When orthorhombic Tl3NbO4 (Imm2, #44) is calculated with r²SCAN, the lattice constant a is 6.181 angstrom, the b is 8.410 angstrom and the length of lattice vector c is 6.592 angstrom.
We ran GGA-PBEsol on a niobium-on-tungsten substitution (NbW) in orthorhombic CrWN2 (Pmm2, #25) (25% niobium, -1.6% biaxial epitaxial strain on (001), i.e. {10-10} referred to the hexagonal parent cell) and found that its lattice constant a is 2.694 angstrom, its b is 2.727 angstrom, its length of lattice vector c is 4.840 angstrom, its mean distance between the dopant and its 6 nearest neighbours is 2.131 angstrom and its change in average atomic volume is 0.386 %.
When monoclinic Ge2Si5 (Cm, #8) is calculated with r²SCAN, the lattice constant a is 6.736 angstrom, the b is 3.889 angstrom and the length of lattice vector c is 22.33 angstrom.
When Cd substituting for Mg (site 4 of 7) in Mg14YSn (Amm2) (1 in 42) is calculated with r²SCAN, the lattice constant a is 10.37 angstrom, the b is 6.307 angstrom, the length of lattice vector c is 11.34 angstrom, the mean distance between the dopant and its 12 nearest neighbours is 3.181 angstrom and the change in average atomic volume is -0.397 %.
We ran r²SCAN on a silicon-on-aluminum substitution (SiAl) in hexagonal HfCu2Al (P6_3/mmc, #194) (1 in every 8 substituted) and found that its lattice constant a is 4.149 angstrom, its length of lattice vector c is 7.977 angstrom, its mean distance between the dopant and its 6 nearest neighbours is 2.483 angstrom and its change in average atomic volume is -0.596 %.
When an iron-on-molybdenum substitution (FeMo) (site 1 of 2) in orthorhombic WMoS3Se (Imm2, #44) (1 in every 4 substituted) is calculated with r2SCAN+D3(BJ), the lattice constant a is 3.208 angstrom, the b is 24.99 angstrom, the length of lattice vector c is 5.546 angstrom, the mean distance between the dopant and its 6 nearest neighbours is 2.352 angstrom and the change in average atomic volume is -0.436 %.
We ran r²SCAN on rhombohedral Li2HfTeO6 (R3, #146) and found that its lattice constant a is 5.154 angstrom and its length of lattice vector c is 13.82 angstrom. Experiment gives Li2HfTeO6 (R3) a = 5.164, c = 13.782 Å (powder XRD).
We ran GGA-PBEsol on hexagonal HfMoN2 (P-6m2, #187) and found that its lattice constant a is 3.610 angstrom and its length of lattice vector c is 4.384 angstrom.
We ran r²SCAN on a scandium-on-lutetium substitution (ScLu) in rhombohedral Lu2C3N6 (R-3c, #167) (1 in every 8 substituted) and found that its lattice constant a is 6.229 angstrom, its length of lattice vector c is 29.40 angstrom, its mean distance between the dopant and its 6 nearest neighbours is 2.224 angstrom and its change in average atomic volume is -1.450 %.
When hexagonal ZrTiCSe (P6_3mc, #186) is calculated with r²SCAN, the lattice constant a is 3.380 angstrom and the length of lattice vector c is 12.10 angstrom.
We ran GGA-PBEsol on Mg5RhHg (C2/m) and found that its lattice constant a is 6.394 angstrom, its b is 6.379 angstrom, its length of lattice vector c is 6.850 angstrom, its crystal density is 5.052 g cm⁻³, its mean nearest-neighbour distance is 2.766 angstrom and its avg. distance from Hg to its 12 NNs is 3.079 angstrom.
We ran r²SCAN on triclinic Pb2Sn3HgTe6 (P-1, #2) and found that its lattice constant a is 4.497 angstrom, its b is 8.975 angstrom and its length of lattice vector c is 10.17 angstrom.
We ran r2SCAN+D3(BJ) on a niobium-on-molybdenum substitution (NbMo) (site 1 of 2) in trigonal WTiMo2S8 (P3m1, #156) (1 in every 6 substituted) and found that its lattice constant a is 3.221 angstrom, its length of lattice vector c is 24.39 angstrom, its mean distance between the dopant and its 6 nearest neighbours is 2.446 angstrom and its change in average atomic volume is 0.490 %.
We ran r²SCAN on Co substituting for Ni (site 2 of 2) in Pd5Ni3 (P4/mmm) (8.33% Co) and found that its lattice constant a is 2.720 angstrom, its length of lattice vector c is 14.60 angstrom, its mean distance between the dopant and its 12 nearest neighbours is 2.646 angstrom and its change in average atomic volume is 0.364 %.
When a silver-on-magnesium substitution (AgMg) in tetragonal ordered Mg0.5Hg0.5Te (I-42d, #122) (dopant: Ag, 25%) is calculated with r²SCAN, the lattice constant a is 6.438 angstrom, the length of lattice vector c is 13.22 angstrom, the mean distance between the dopant and its 4 nearest neighbours is 2.763 angstrom and the change in average atomic volume is -1.009 %.
We ran HSE on monoclinic Sc2Te3 (C2/m, #12) and found that its lattice constant a is 7.152 angstrom, its b is 12.38 angstrom, its length of lattice vector c is 7.199 angstrom, its crystal density is 5.226 g cm⁻³, its mean nearest-neighbour distance is 2.908 angstrom and its conventional unit cell angle β is 109.5 degrees. As measured, Sc2Te3 (phase not stated) has a density of 5.29 g/cm³.
We ran GGA-PBEsol on a (101) film of V8Sn (film thickness ~12 Å, {310}-oriented with respect to the parent cubic axes) and found that its lattice constant a is 9.070 angstrom, its b is 9.565 angstrom, its mean nearest-neighbour distance is 2.432 angstrom and its vertical distance between the top and bottom atoms is 9.961 angstrom.
We ran r²SCAN on a molybdenum-on-silver substitution (MoAg) in chalcopyrite AgInTe2 (dopant: Mo, 25%) and found that its lattice constant a is 6.510 angstrom and its length of lattice vector c is 13.00 angstrom.
We ran r²SCAN on a tantalum-on-niobium substitution (TaNb) in rhombohedral Nb3Mo4 (R-3, #148) (dopant: Ta, 8.33%) and found that its lattice constant a is 12.01 angstrom, its length of lattice vector c is 5.557 angstrom, its mean distance between the dopant and its 8 nearest neighbours is 2.785 angstrom and its change in average atomic volume is 0.050 %.
When Hf2TiPd2Ni2Sb4 (P1) is calculated with r²SCAN, the lattice constant a is 4.081 angstrom, the b is 6.776 angstrom and the length of lattice vector c is 7.618 angstrom.
When Ba3SnN (P63/mmc) is calculated with r²SCAN, the lattice constant a is 7.703 angstrom and the length of lattice vector c is 6.713 angstrom.
We ran r²SCAN on a strontium-on-titanium substitution (SrTi) in tetragonal PbTiO3 (1 in every 8 substituted) and found that its lattice constant a is 3.832 angstrom, its length of lattice vector c is 4.801 angstrom, its mean distance between the dopant and its 5 nearest neighbours is 2.383 angstrom and its change in average atomic volume is 6.462 %.
When Cd substituting for In (site 1 of 4) in In4NPAs2 (Pm) (1 in 16) is calculated with r²SCAN, the lattice constant a is 6.734 angstrom, the b is 4.014 angstrom, the length of lattice vector c is 7.100 angstrom, the average nearest-neighbor distance at the doped site is 2.218 angstrom and the change in average atomic volume is -0.352 %.
We ran r²SCAN on cubic GaAg3 (Pm-3m, #221) and found that its lattice constant a is 4.078 angstrom, its crystal density is 9.628 g cm⁻³, its mean nearest-neighbour distance is 2.884 angstrom and its avg. distance from Ga to its 12 NNs is 2.884 angstrom.